formula, symmetry, system, observed, functional, remark, result
SiO₂, "C222₁, #20", -, volume 15.08 Å³/atom (diffraction), BKS (force field), -, mean atomic volume 14.8 Å³ per atom
Ga₂TeSe, -, "isolated sheet, uniaxial strain εxx = +1%, x ∥ shortest lattice vector", -, DFT-PBE, doubtful, conduction band minimum below the vacuum level 4.41 eV
BaSnF₆, "R3̄, #148", (0001)-plane biaxial strain: +1.5%, "unstrained BaSnF6 (KOsF6 type, R-3): a = 7.428, c = 7.418 Å", DFT (r2SCAN), -, length of lattice vector a 7.497 Å; c-axis length 7.352 Å; volumetric mass density 5.152 g/cm^3; mean nearest-neighbor separation 2.089 Å; minimum distance from Ba to its nearest neighbors 2.827 Å; largest Ba–ligand distance in the first coordination shell 2.905 Å
NaInO₂, "R3̄m, #166", -, "band gap 3.9 eV (rhombohedral delafossite, powder, diffuse reflectance spectroscopy)", PBE0@PBE, -, calculated Eg 4.20 eV
double perovskite Cs₂NaInCl₆, -, "+1.6% (001) biaxial strain, out-of-plane dimension fixed", -, DFT-PBEsol, doubtful, harmonic average of the effective mass of holes over crystal directions 1.675 m_e
ZrTiV₄Si₁₂, "P2, #3", -, -, PET-MAD-S 1.6 (machine-learned potential), -, mean atomic volume 13.3 Å³ per atom
MgInAlO₄, "R3m, #160", [11̄00] axis strained uniaxially by +1%, -, DFT-PBEsol, -, minimum optical phonon frequency ω_min at the Γ point (imaginary modes negative) 117.3 cm^-1
TaWNb, "Amm2, #38", -, -, DFT (r2SCAN), -, mean atomic volume 17.2 Å³ per atom
RbCuTiN₂, "P4̄m2, #115", -, -, DFT-PBE, -, harmonic average of the effective mass of holes over crystal directions 1.465 m_e
ZnSiSb2, P3m1, +3.6% uniaxial strain along [0001], -, DFT (LDA), -, calculated Eg 0.00 eV
Rh, Fm-3m, -, "longitudinal speed of sound 6 km/s (polycrystal), transverse speed of sound 3470 m/s, or 3.47 km/s, Debye temperature 480 K (0 K)", GFN1-xTB (tight binding), -, polycrystalline longitudinal sound velocity 5.073 km s⁻¹; S-wave velocity of the polycrystalline material 2.688 km s⁻¹; θD from the mean sound velocity 369.0 K
MgMnS₂, "C2/m, #12", [001]–[010] shear strain: +0.75%, -, DFT-PBE, -, electron band mass 1.17 m_e
Nb₂WMoO₈, "Pmmm, #47", -, -, DFT-PBE, doubtful: it includes the strain energy of another functional's geometry, heat of formation -2.16 eV/atom
Sc₃LuN, "Pm3̄m, #221", -, -, DFT-PBEsol, -, "volumetric mass density 5.688 g/cm^3; mean nearest-neighbor separation 2.467 Å; length of lattice vector a 4.556 Å; ⟨dNN⟩ (Lu site, 12-fold coordination) 3.221 Å"
PdCoOSe, "R3m, #160", -, -, PBEsol+U, -, density of states within about 0.2 eV of the Fermi energy 0.438 states/eV per atom; mean magnitude of the group velocity on the Fermi surface 3.269 10⁵ m/s
LaSc₂S₄I, "P4/mmm, #123", [100] axis strained uniaxially by -3%, -, DFT-PBEsol, -, mean atomic volume 29.6 Å³ per atom
Ta₃SnS₆, "P6₃/mcm, #193", (112̄0)-plane biaxial strain: -2.4%, -, MACE-MPA-0 (machine-learned potential), -, mean atomic volume 20.9 Å³ per atom
wurtzite GaAs, -, "uniaxially strained by -2.25% along [112̄0], zero transverse strain", -, DFT (r2SCAN), -, minimum optical phonon frequency ω_min at the Γ point (imaginary modes negative) 58.60 cm^-1
defect chalcopyrite CdIn2Te4, I-4, -, -, DFT-PBEsol, -, minimum optical phonon frequency ω_min at the Γ point (imaginary modes negative) 45.39 cm^-1
In₃Ga₂SbN₆, "P3m1, #156", -, -, DFT-PBE, -, mean atomic volume 15.1 Å³ per atom
cubic LaAlO3, Pm-3m, -1% biaxial strain in the (111) plane, -, RPBE+D3, -, E(ε) − E(0) 3.282 meV atom⁻¹; mean in-plane stress σ∥ (positive = tensile) -4.512 GPa
ZrWSiN, "R3m, #160", pressure: 10 GPa, -, DFT (LDA), -, density of states within about 0.2 eV of the Fermi energy 0.583 states/eV per atom; mean magnitude of the group velocity on the Fermi surface 3.761 10⁵ m/s
Ga2CS, R3m, -, -, PET-MAD-S 1.6 (machine-learned potential), -, heat of formation -0.19 eV/atom
CrNbF₆, "I4/mmm, #139", (001)-plane biaxial strain: +4.5%, -, DFT-PBE, -, largest local magnetic moment (spin contribution) 3.752 μB; E(ε) − E(0) 41.04 meV atom⁻¹; mean in-plane stress σ∥ (positive = tensile) 7.061 GPa